{"formula": "Zr3Si3N8", "sg": "R-3m", "xc": "HSE06@PBE", "calculated band gap [eV]": 2.35}
{"formula": "monoclinic LiMoP₂O₈", "sg": "P2₁/c, #14", "case": "ε = -4.5% along [100], all other strain components zero", "xc": "LDA", "calculated band gap [eV]": 0.00}
{"formula": "tetragonal NaAlH₄", "sg": "I4₁/a, #88", "case": "(001) biaxial strain, ε = -3%", "xc": "HSE06@PBE", "calculated band gap [eV]": 5.66}
{"formula": "orthorhombic NaGe₃P₃", "sg": "Pmc2₁, #26", "case": "-3% equibiaxial strain in (001), other strain components zero", "experiment": "unstrained NaGe3P3 (Pmc21): optical gap 2.06 eV (at an unstated temperature, by diffuse reflectance)", "xc": "PBEsol", "calculated band gap [eV]": 0.99}
{"formula": "trigonal GaBSb₂", "sg": "P3m1, #156", "xc": "PBEsol", "calculated band gap [eV]": 0.00}
{"formula": "orthorhombic NbMo", "sg": "Cmmm, #65", "xc": "BLYP", "calculated band gap [eV]": 0.00}
{"formula": "monoclinic ordered WS₁.₅Se₀.₅", "sg": "Cm, #8", "case": "at 4 GPa", "xc": "PBE", "calculated band gap [eV]": 0.65}
{"formula": "trigonal Zn₄SSe₂Te", "sg": "P3m1, #156", "xc": "PBE0", "calculated band gap [eV]": 2.12}
{"formula": "monoclinic GaAl₂N₃", "sg": "Pm, #6", "experiment": "GaAl2N3 (alloy, P63mc): band gap 4.87 eV (film, optical transmittance and reflectance)", "xc": "GLLB-SC", "calculated band gap [eV]": 4.78}
{"formula": "wurtzite LiF", "sg": "P6₃mc, #186", "case": "(112̄0) biaxial strain, ε = +1%", "experiment": "unstrained LiF (Fm-3m): band gap 13.7 eV (single crystal, direct)", "xc": "GW (G0W0@PBE)", "calculated band gap [eV]": 11.98}
{"formula": "Sn₃V₂O₈", "case": "2D sheet, in-plane ε_xx = ε_yy = +3.6%", "xc": "HSEsol", "calculated band gap [eV]": 3.16}
{"formula": "WSe2", "case": "sheet, on the lattice of WS2", "xc": "PBE0@PBE", "calculated band gap [eV]": 2.61}
{"formula": "tetragonal ordered W₀.₅Mo₀.₅O₃", "sg": "P42₁2, #90", "xc": "HSE06@PBE", "calculated band gap [eV]": 2.11}
{"formula": "CaSO4", "sg": "F-43m", "case": "+1% uniaxial strain along [001]", "xc": "PBEsol", "calculated band gap [eV]": 5.18}
{"formula": "cubic CdO", "sg": "F4̄3m, #216", "experiment": "CdO (phase not stated): band gap 0.84 eV (100 K, indirect, thermoreflectance)", "xc": "r2SCAN", "remark": "doubtful: so small a gap may close between the k-points", "calculated band gap [eV]": 0.04}
{"formula": "rhombohedral Hf₂WSiO₈", "sg": "R3m, #160", "xc": "HSE06", "remark": "doubtful: a missing or small moment may come from starting with too little spin, or none", "calculated band gap [eV]": 0.00}
{"formula": "Pt3IrAl4", "sg": "R3", "case": "+1% uniaxial strain along [0001]", "xc": "revPBE", "calculated band gap [eV]": 0.00}
{"formula": "trigonal Sn₂GeSe₃", "sg": "P3̄m1, #164", "case": "(0001) biaxial strain, ε = -1.5%", "xc": "HSE06", "remark": "doubtful: the step to a band edge, which was taken from another method's bands, may not hold here", "calculated band gap [eV]": 0.00}
{"formula": "tetragonal ordered Au₂Sb₀.₅As₀.₅", "sg": "P4mm, #99", "xc": "PBE", "calculated band gap [eV]": 0.00}
{"formula": "trigonal GaAlBP₃", "sg": "P3m1, #156", "xc": "HSE06@PBE", "calculated band gap [eV]": 1.61}
{"formula": "orthorhombic CaHfO₂Se", "sg": "Amm2, #38", "case": "at 10 GPa", "xc": "GW (G0W0@PBE)", "calculated band gap [eV]": 3.33}
{"formula": "Ba3GeSe4", "sg": "P4/mmm", "case": "on the lattice of Pb3GeSe4", "xc": "r2SCAN", "calculated band gap [eV]": 1.25}
{"formula": "trigonal ordered W₀.₅Mo₀.₅N", "sg": "P3m1, #156", "case": "(0001) biaxial strain, ε = +1%", "xc": "r2SCAN", "calculated band gap [eV]": 0.00}
{"formula": "tetragonal Li₁₂WMoN₈", "sg": "P4̄m2, #115", "xc": "HSE06@PBE", "calculated band gap [eV]": 4.18}